According to N12, Ca1 F1 H2 Rb1 (P4/mmm, #123) has a bulk modulus K of 32 GPa. According to PBEsol, Mn1 Ni1 (P4/mmm, #123) (constrained to the MnCu lattice) has a mean density of states in a window of roughly ±0.4 eV centred on EF of 1.161 states/eV per atom, a frequency of the highest optical mode at Γ in the computed cell of 242.2 cm-1 and a maximum spin magnetic moment on a single atom of 2.916 μB. At the HSE06 level, Ba1 N3 Tc1 (Cmcm, #63) shows a mean density of states in a window of roughly ±0.2 eV centred on EF of 0.262 states/eV per atom. At the optB88-vdW level, Al4 As3 B2 N3 (P3m1, #156) shows an atomic volume of 14.4 A^3/atom. At the BLYP level, ordered ZnSn0.5Si0.5N2 (I-4, #82) shows an enthalpy of formation of -0.44 eV/atom. At the r2SCAN level, VRh2Ir (P4/mmm) shows an enthalpy of formation of -0.46 eV/atom. According to SCAN, Hf1 S1 Se3 Sn1 (P3m1, #156) (remark: doubtful: it includes the strain energy of another functional's geometry) has an enthalpy of formation of -0.93 eV/atom. At the PBEsol level, Cs2LiAuF6 (I4/mmm) shows a min. optical phonon freq. at Γ (imag. as negative) of 54.87 cm-1, an average high-frequency dielectric constant of 2.764, a directionally averaged long-wavelength refractive index of 1.663 and a birefringence (ne − no) of -0.122. According to GW (G0W0@HSE06), In3 Na3 S5 Se1 (P31m, #157) has a calculated min. direct gap of 3.320 eV. According to r2SCAN, ordered In0.2Ga0.8P (R3m, #160) (+2% [0001] uniaxial strain, lateral dimensions fixed) has a static dielectric constant κ of 12.1. At the r2SCAN level, Ca4 Cu1 Zn1 (P4/mmm, #123) shows a phonon resistivity ρph perpendicular to c at T = 300 K of 22.30 uOhm cm, a c-axis electron-phonon resistivity at 300 K of 15.85 uOhm cm, a λe-ph of 0.306 and an electron mean free path λ (300 K) of 8.930 nm. According to r2SCAN, Cu3 In1 O2 (R-3m, #166) has a mean density of states in a window of roughly ±0.2 eV centred on EF of 0.056 states/eV per atom, an arithmetic mean of the Voigt and Reuss shear moduli of 9.20 GPa, an aggregate Young's modulus Y (VRH) of 26.17 GPa, a C11 of 72.92 GPa, a C12 of 39.72 GPa and a C13 of 49.36 GPa. According to vdW-DF-C09, Al3 Au1 Pd2 (P4/mmm, #123) has an enthalpy of formation of -0.71 eV/atom. According to HISS, ScHfMo4 (F-43m) has a mean density of states in a window of roughly ±0.2 eV centred on EF of 0.581 states/eV per atom, an arithmetic mean of the Voigt and Reuss shear moduli of 69.70 GPa, an aggregate Young's modulus Y (VRH) of 187.4 GPa, a C11 of 274.4 GPa, a C12 of 163.3 GPa and a C44 of 81.14 GPa. At the GW (G0W0@HSE06) level, Be1 Mg3 S2 Se2 (R3m, #160) shows a calculated min. direct gap of 4.534 eV. According to PBEsol+SOC, Hg1 Ti1 (P4/mmm, #123) has a magnetization M of 0.34 μ_B/atom. At the SevenNet-l3i5 (machine-learned potential) level, C4 Hf1 Mo2 Ta1 (Cmmm, #65) shows a min. optical phonon freq. at Γ (imag. as negative) of -118.1 cm-1. According to PET-OMAD-S (machine-learned potential), Si4 Ti2 W1 Zr1 (Pm, #6) has a bulk modulus K of 161 GPa. At the r2SCAN level, O7 Si2 Sr1 Zr1 (C2, #5) (remark: without LO-TO splitting) shows a highest Γ-point phonon frequency of 979 cm-1. According to HSEsol+SOC, Ca2PdAuP2 (P-6m2) has a mean density of states in a window of roughly ±0.2 eV centred on EF of 0.144 states/eV per atom. At the PBEsol level, Ti2MoAlN2 (Imm2) (at 16 GPa) shows a mean density of states in a window of roughly ±0.2 eV centred on EF of 0.606 states/eV per atom. At the HSE06 level, Mn1 Na1 Sb1 (P4/nmm, #129) (-1.5% [100] uniaxial strain, lateral dimensions fixed) shows a calculated bandgap energy of 1.65 eV. At the WC level, Al2 B2 Ga1 N5 (Cm, #8) shows a calculated bandgap energy of 2.99 eV. At the PET-MAD-S 1.6 (machine-learned potential) level, NbPt3 (P4/mmm) shows an enthalpy of formation of -0.44 eV/atom. At the optPBE-vdW level, Au1 Cu2 In1 (P4/mmm, #123) shows a Debye temperature (elastic) of 204.3 K. At the WC level, C1 Hf3 N3 Zr1 (Pm-3m, #221) (+1.6% equibiaxial strain in (110)) shows a mean density of states in a window of roughly ±0.2 eV centred on EF of 0.287 states/eV per atom. At the HSEsol level, Hg2 Rb2 Sn1 Te4 (C2/m, #12) shows an electron band mass of 0.29 mₑ. According to HSE06, Mo2 Ti3 (I4/mmm, #139) has an enthalpy of formation of 0.00 eV/atom. According to r2SCAN, In2 S1 Se2 (R-3m, #166) (remark: doubtful: it includes the strain energy of another functional's geometry) has an enthalpy of formation of -0.66 eV/atom. According to r2SCAN, Al1 B3 P2 Sb2 (P3m1, #156) has a crystallographic density Dx of 4.425 g cm⁻³, an average nearest-neighbor distance ⟨dNN⟩ of 2.163 angstrom, an a of 3.617 angstrom, a c lattice constant of 12.09 angstrom and a mean distance d_avg of the 4 nearest atoms from the B site of 2.208 angstrom. According to r2SCAN, ordered InSb0.75P0.25 (Cm, #8) (-1% [001] uniaxial strain) has a maximum first-shell bond length around antimony of 2.849 angstrom and a mean transverse normal strain of 0.289 %. According to PBEsol, L12 Ni3Fe (Pm-3m) (-1.2% biaxial strain in the (001) plane) has an atomic volume of 10.5 A^3/atom. In experiments on unstrained Ni3Fe (Pm-3m), the volume is 11.14 Å³/atom (diffraction).